Calculated properties

DFT-HSE06 gives LiInCl$_{2}$ [P4/mmm] (cell parameters taken from LiAgCl$_{2}$) a calculated E$_{gap}$ of 1.73 eV.
PBE+D3(BJ) gives InGaSe2Te [R3m] a crystallographic density D$_{x}$ of 6.343 g cm⁻³, an average nearest-neighbor distance of 2.725 Å, a unit cell dimension a of 3.973 Å, a unit-cell edge length c of 27.00 Å and an avg. NN distance at the In site (6 neighbors) of 2.799 Å.
HSE06@PBE gives AlGa$_{2}$N$_{3}$ [Cmc2$_{1}$] (uniaxial strain ε = +2.4% along [010]) a calculated E$_{g}$^dir of 3.858 eV. Measurements on AlGa2N3 (alloy, P63mc) find a band gap of 4.09 eV (film, photoluminescence peak).
DFT-PBEsol gives a 2D form of InS (isotropic in-plane strain of +0.75%) an energy relative to the unstrained structure of 0.818 meV per atom and a mean normal membrane stress (tension positive) of 0.590 N/m.
PBE+D3(BJ) gives cubic LaAlO$_{3}$ (biaxial ε$_{∥}$ = +3%, (111) plane) an energy relative to the unstrained structure of 26.11 meV per atom and an average in-plane stress (tensile positive) of 12.34 GPa.
PET-OMAD-S (machine-learned potential) predicts that Au$_{3}$AgSn$_{4}$ [R3] (biaxial ε$_{∥}$ = +0.5%, (0001) plane) has an energy relative to the unstrained structure of 0.287 meV per atom and an average in-plane stress (tensile positive) of 0.433 GPa.
LAK predicts that VWN$_{2}$ [Pmm2] has an average DOS within approximately ±0.2 eV of the Fermi level of 0.485 states/eV per atom and a mean Fermi velocity ⟨v$_{F}$⟩ of 3.840 10⁵ m/s.
DFT-r2SCAN gives monoclinic Na$_{2}$CO$_{3}$ (biaxial ε$_{∥}$ = +1.5%, (001) plane) a maximum first-shell O–neighbour separation r$_{max}$ of 1.290 Å and a perpendicular strain ε$_{⊥}$ along the (001) normal of -1.311 %.